{"formula": "PdPbF6 (palladium lead fluoride)", "sg": "R-3m, #166", "xc": "r²SCAN", "lowest optical phonon frequency at Γ (imaginary shown as negative) [1/cm]": -68.98}
{"formula": "CaPdCuGa2", "sg": "I-4m2", "xc": "PET-OMAD-S (machine-learned potential)", "elastic constant C44 [GPa]": 26.47, "νH": 0.380, "longitudinal sound velocity vl (polycrystalline) [km s⁻¹]": 3.970, "vt (polycrystal) [km s⁻¹]": 1.744, "Debye temperature from elastic constants [K]": 224.1}
{"formula": "CoPt2Ni3Si6 (cobalt platinum nickel silicide)", "sg": "P4mm, #99", "xc": "LAK", "electronic density of states near the Fermi level (within about 0.4 eV) [states/eV per atom]": 0.230}
{"formula": "Ta4Mo3", "sg": "I4/mmm", "xc": "r²SCAN", "unit-cell edge length a [Å]": 3.230, "unit-cell edge length c [Å]": 22.66, "density [g/cm³]": 14.21, "mean nearest-neighbour distance [Å]": 2.774}
{"formula": "NbW3Se7Te", "sg": "P3m1, #156", "case": "uniaxial strain ∥ [1-100]: +1.5%", "xc": "HSE12", "calculated E_gap [eV]": 0.00}
{"formula": "K2ZnS2 (potassium zinc sulfide)", "sg": "Ibam, #72", "xc": "HSE06", "calculated minimum direct energy gap [eV]": 3.830, "measured": "band gap = 3.9 eV (powder, diffuse reflectance)"}
{"formula": "Cs2AgRhCl6", "sg": "Fm-3m", "xc": "GGA-PBEsol", "median optical transition energy [eV]": 3.460}
{"formula": "Ga2Si2S7", "sg": "C2/m, #12", "xc": "r²SCAN", "Debye temperature from elastic constants [K]": 326.1}
{"formula": "K2AlGaSe4", "sg": "P1", "xc": "r2SCAN-L", "CBM effective mass [m_0]": 0.35}
{"formula": "La5As4Bi", "sg": "I4/mmm, #139", "case": "uniaxial strain ∥ [110]: -1%", "xc": "WC", "electronic density of states near the Fermi level (within about 0.2 eV) [states/eV per atom]": 0.094}
{"formula": "Ag2CdGeS4", "sg": "I-42m, #121", "xc": "HSE06", "calculated minimum direct energy gap [eV]": 1.711, "measured": "Ag2CdGeS4 (Pna21): band gap = 2.32 eV (UV/vis/NIR diffuse reflectance)"}
{"formula": "intermetallic Mg2GdPd", "sg": "I4/mmm, #139", "xc": "HSE06", "bulk modulus B0 [GPa]": 59}